Hf4Bi2NaKO12 (space group No. 25), +1% biaxial strain in the (100) plane, other dimensions held | PBEsol (remark: doubtful) | energy relative to the unstrained cell 2.578 meV/atom
cubic cesium tin bromide (space group No. 221) | PBEsol | volume 38.7 Å³/atom
ordered AlP0.5As0.5 (space group No. 156), -4.5% biaxial strain in the (11-20) plane | r2SCAN | volume 20.5 Å³/atom
hexagonal Ni2In (space group P63/mmc), at 1.5 GPa | r2SCAN | lattice constant a 4.256 Å | lattice constant c 5.171 Å | density 9.507 g/cm³ | mean distance to the nearest neighbour 2.500 Å | shortest distance from Ni to its first shell of neighbours 2.457 Å | longest distance from Ni to its first shell of neighbours 2.776 Å [lab value: Ni2In (P63/mmc) at ambient pressure: a = 4.189, c = 5.123 Å (diffraction)]